Calculated properties

CoSiV [No. 189] | PET-OMat-S (machine-learned potential) | volume: 12 Å³/atom; vs lab value: CoSiV (Pnma): volume = 12.23 Å³/atom (293 K, diffraction)
O<sub>6</sub>Si<sub>2</sub>Sn [No. 21] | rigid-ion Morse (force field) | volume: 17 Å³/atom
ordered Hf<sub>0.25</sub>Ti<sub>0.75</sub>Si [No. 11], -0.75% uniaxial strain along [100] | PBE | volume: 15 Å³/atom
ReMn5Pt2 [P4/mmm] | SevenNet-l3i5 (machine-learned potential) (remark: doubtful: it relaxed to a cell whose proportions differ from the given one's by over 8%) | volume: 14 Å³/atom
Al<sub>2</sub>O<sub>6</sub>SrTi [No. 123] | r2SCAN | volume: 10 Å³/atom
tungsten(IV) oxide [No. 141] | PBEsol | volume: 11 Å³/atom; vs lab value: WO2 (P21/c): volume = 11.09 Å³/atom (diffraction)
CoFe<sub>2</sub> [No. 69] | PET-OMat-S (machine-learned potential) | volume: 11 Å³/atom
rock-salt CdTe [Fm-3m] | PBEsol | volume: 27 Å³/atom; vs lab value: CdTe (F-43m): volume = 34.01 Å³/atom (diffraction)
CaNbAsO6 [P312] | PBE | volume: 13 Å³/atom
CHfN<sub>3</sub>Zr<sub>3</sub> [No. 38], -3.6% uniaxial strain along [001] | PBEsol | volume: 12 Å³/atom
ordered AlP<sub>0.5</sub>As<sub>0.5</sub> [No. 160] | PET-MAD-S 1.6 (machine-learned potential) | volume: 22 Å³/atom
Mg2AuIn [Pmm2], -1% biaxial strain in the (010) plane | PET-OMat-S (machine-learned potential) | volume: 21 Å³/atom
zinc-blende gallium(III) nitride, +2% biaxial strain in the (110) plane | Stillinger-Weber (force field) | volume: 12 Å³/atom; vs lab value: unstrained GaN (P63mc): volume = 11.52 Å³/atom (diffraction)
BiLiO<sub>2</sub> [No. 187] | SevenNet-0+D3(BJ) (machine-learned potential) | volume: 15 Å³/atom; vs lab value: BiLiO2 (Ibam): volume = 14.51 Å³/atom (diffraction)
BaO<sub>3</sub>SrZn [No. 44] | CHGNet 0.3.0 (machine-learned potential) | volume: 17 Å³/atom
B20 cobalt monosilicide, +2.4% biaxial strain in the (111) plane | PBE | volume: 11 Å³/atom